Calculated properties

According to MACE-MPA-0 (machine-learned potential), Zr3Fe2Cu (P4/mmm, no. 123) has a volume per atom of 17 Å^3/atom.
At the r2SCAN level, Pb3AsClBr2 (P4/mmm, no. 123) (remark: doubtful: differences from other cells or methods may come from unequal k-meshes, smearings or other settings) shows an elastic stiffness constant C44 of 9.81 GPa.
Experiment gives Si2N2O (Cmc21) a static permittivity of 6.17 (dielectric measurement at 1 MHz). According to PBEsol, Si2N2O (Cmc21) has a low-frequency dielectric constant of 6.
According to PBEsol, Pb4SnSe3Te2 (I4mm, no. 107) (biaxially strained by +1% in the (001) plane) (remark: doubtful: the gap is so narrow that the bands may be crossed or inverted) has a calculated band gap Eg of 0.1 eV.
According to SevenNet-l3i5 (machine-learned potential), MnCo15 (Pm-3m) has a volume per atom of 11 Å^3/atom.
At the MACE-MPA-0 (machine-learned potential) level, CaSnCl6 (P312, no. 149) shows a G_VRH of 9.61 GPa, an E_Hill of 24.44 GPa, an elastic stiffness constant C11 of 28.12 GPa, an elastic stiffness constant C12 of 9.67 GPa, an elastic stiffness constant C13 of 12.47 GPa and an elastic stiffness constant C33 of 37.56 GPa.
According to HSE06, BaCaCdSb2 (Cmc2_1, no. 36) (uniaxial [100] strain of +3%, laterally clamped) has a mean nearest-neighbour (NN) spacing of 3.109 angstrom, a minimum distance from Ca to its nearest neighbors of 3.197 angstrom and a longest Ca bond length in the first coordination shell of 3.486 angstrom.
According to r2SCAN, Cu4ZnCdSi2S4Se4 (P1) has a me* of 0.18 mₑ.